First-principles data

[PBEsol] CaLa2S4 (No. 122), under biaxial strain of +2% in the (001) plane (remark: without LO-TO splitting): highest zone-center phonon frequency = 277 cm⁻¹
[PBEsol] C15 ZrMn2 (remark: without LO-TO splitting): highest zone-center phonon frequency = 325 cm⁻¹
[LDA] CdPbS2 (No. 123), under 6 GPa (remark: without LO-TO splitting): highest zone-center phonon frequency = 255 cm⁻¹
[PBEsol] wurtzite CdS, +2% biaxial strain parallel to (0001), zero out-of-plane strain (remark: without LO-TO splitting): highest zone-center phonon frequency = 281 cm⁻¹ [experiment: CdS (F-43m): highest zone-centre phonon = 246 cm⁻¹ (film, 4.1 nm, 100 K, in situ resonant Raman)]
[LDA] Rb2PdTe2 (No. 71) (remark: without LO-TO splitting): highest zone-center phonon frequency = 209 cm⁻¹
[PET-OMat-S (machine-learned potential)] Y2Pt2BiSb (No. 160) (remark: without LO-TO splitting): highest zone-center phonon frequency = 190 cm⁻¹
[vdW-DF2] SrCuP (P63/mmc) (remark: without LO-TO splitting): highest zone-center phonon frequency = 229 cm⁻¹
[PBEsol] Al3As2Sb (No. 156) (remark: without LO-TO splitting): highest zone-center phonon frequency = 367 cm⁻¹
[PBEsol] CaSrZr2O6 (Cmmm) (remark: without LO-TO splitting): highest zone-center phonon frequency = 759 cm⁻¹
[PBEsol] CdI2, ultrathin sheet (remark: without LO-TO splitting): highest zone-center phonon frequency = 148 cm⁻¹
[PBE] YAgO2 (P63/mmc) (remark: without LO-TO splitting): highest zone-center phonon frequency = 621 cm⁻¹
[MACE-MPA-0+D3(BJ) (machine-learned potential)] MgAl2S2Se2 (No. 166), under biaxial strain of -1.6% in the (0001) plane (remark: without LO-TO splitting): highest zone-center phonon frequency = 572 cm⁻¹
[PBEsol] In2GaAlO6 (No. 187), under biaxial strain of +1% in the (11-20) plane (remark: without LO-TO splitting): highest zone-center phonon frequency = 696 cm⁻¹
[optB88-vdW] FeSe (P4/nmm), +3% uniaxial strain along [110], other dimensions held (remark: doubtful; without LO-TO splitting): highest zone-center phonon frequency = 344 cm⁻¹
[r2SCAN] SnSi4C5 (P3m1) (remark: without LO-TO splitting): highest zone-center phonon frequency = 935 cm⁻¹
[PBE] Cu2H2OS (No. 6), under biaxial strain of +0.8% in the (001) plane (remark: without LO-TO splitting): highest zone-center phonon frequency = 3608 cm⁻¹